Computed values

Task: estimate the r2SCAN result for half-Heusler PtTiGe.
Answer: volume per atom 17.5 Å³ per atom

Task: estimate the r2SCAN+rVV10 result for MoCu$_3$N$_4$ (Pmn2$_1$, no. 31).
Answer: volume per atom 11.0 Å³ per atom

Q: What does PBEsol give for Al$_3$ZnTi$_2$ (P6$_3$/mmc, no. 194)?
A: The volume per atom is 15.3 Å³ per atom.

Q: What does r2SCAN give for AlGaCaSe$_4$ (Cmcm, no. 63)?
A: The volume per atom is 26.4 Å³ per atom.

Q: What does r2SCAN give for In2AlGaB2N6 (P1) (at 3 GPa)?
A: The volume per atom is 10.9 Å³ per atom.

Q: What does r2SCAN give for ZnFeLa$_2$O$_6$ (R$\bar{3}$, no. 148) (at 20 GPa) (remark: doubtful)?
A: The volume per atom is 10.9 Å³ per atom.

Q: What does PET-OMAD-S (machine-learned potential) give for TiTa2Nb2 (C2/m)?
A: The volume per atom is 17.3 Å³ per atom.

Q: What does EDIP (force field) give for 27R-silicon carbide (-0.8% (0001) biaxial strain)?
A: The volume per atom is 10.3 Å³ per atom.
In experiments on unstrained SiC (27-layer polytype, R3m), the volume is 10.34 Å³/atom (diffraction).